DFT results

DFT-PBEsol gives HfTiO4 (space group I-4m2) a calculated band gap of 2.25 eV. Experimentally, HfTiO4 (orthorhombic, Pbcn) has an optical gap of 3.42 eV (film, as deposited, indirect allowed transition, XPS Hf:Ti 0.48:0.52, optical absorption).
DFT-HSE06 gives a (112̄0)-oriented surface of trigonal ScInCu₂O₄ (space group No. 164) (6.5 Å thick layer) a calculated band gap of 1.83 eV.
HSE06@PBE gives the (110) surface of HfNF (space group F-43m) (9.1 Å film) a calculated band gap of 4.27 eV.
HSE06@PBE predicts that a (112̄0)-oriented surface of trigonal ordered Ga₀.₅Al₀.₅As (space group No. 156) (8.1 Å thick layer) has a calculated band gap of 2.19 eV.
HSE06@PBE predicts that a (112̄0)-oriented surface of rhombohedral AlGaO₃ (space group No. 161) (9.8 Å thick layer) has a calculated band gap of 3.99 eV. In experiments on AlGaO3 (alloy, R-3c), the band gap is 6.45 eV (film, XPS energy-loss onset).
DFT-r2SCAN predicts that a sheet of PtS2 (space group P-3m1) (2 layers) has a calculated band gap of 0.92 eV. Experiment gives PtS2 (1T layered, P-3m1) a band gap of 1.03 eV (few layers, film, 3.8 nm, 77 K, STS).
DFT-PBE predicts that orthorhombic Cr₂MoSi₆ (space group No. 21) has a calculated band gap of 0.23 eV.
DFT-PBE predicts that CuPt-ordered In₀.₅Ga₀.₅P has a calculated band gap of 0.53 eV. As measured, it has a band gap of 1.8 eV (CuPt-ordered, 298 K, spontaneously ordered sample, approximate value).
revPBE+D3(BJ) gives a 2D slab of monoclinic ordered Sn₀.₅Ge₀.₅S₀.₅Se₁.₅ (space group No. 8) (N = 2 layers) a calculated band gap of 0.36 eV.
DFT-HSE06 predicts that a (101̄0) thin film of zinc telluride (≈11-Å-thick layer) has a calculated band gap of 2.58 eV.
HSE03 predicts that rhombohedral ordered AlAs₀.₃₇₅P₀.₁₂₅Sb₀.₅ (space group No. 160) has a calculated band gap of 0.99 eV.
DFT-HSE06 predicts that Ge4Te3S (space group R3m) (remark: doubtful) has a calculated band gap of 0.55 eV.